Calculated properties

CuAlTe2 (space group I-42d) by r2SCAN+rVV10 → ΔEf -0.40 eV per atom
Sr(OH)2 (space group Pnma) by PET-MAD (a learned potential that was trained on r2SCAN), at its own relaxed structure and not DFT's → ΔEf -1.98 eV per atom [lab value: formation enthalpy -959.4 kJ/mol (298 K)]
AuTeI (space group P21/c) by OFR2 → ΔEf -0.13 eV per atom
1T-TiS2 by BEEF-vdW → ΔEf -1.30 eV per atom [lab value: formation enthalpy -407.1 kJ/mol, or -1.4064 eV/atom (A (low-temperature solid), 298 K)]
BaCuSF (space group P4/nmm) by r2SCAN+rVV10 → ΔEf -2.31 eV per atom
pyrite-type OsSe2 by BLYP → ΔEf -0.08 eV per atom [lab value: formation enthalpy -136 kJ/mol (powder, 298 K, torsion effusion decomposition pressures)]
beta-LiGaO2 by SCAN → ΔEf -2.20 eV per atom
half-Heusler HfNiSn by r2SCAN+rVV10 → ΔEf -0.70 eV per atom
Zn4Si2O7(OH)2·H2O (space group Imm2) by r2SCAN+rVV10 → ΔEf -1.91 eV per atom [lab value: formation enthalpy -3865 kJ/mol for Zn4Si2H4O10 (298.15 K, melt solution calorimetry)]
Tb4GaSbS9 (space group Aea2) by vdW-DF-cx → ΔEf -1.67 eV per atom
MgCr2O4 (space group Fd-3m) by vdW-DF-cx → ΔEf -2.31 eV per atom [lab value: formation enthalpy -1786.1 kJ/mol (298 K)]
Ho-Rh compound HoRh2 (space group Fd-3m) by revPBE → ΔEf -0.74 eV per atom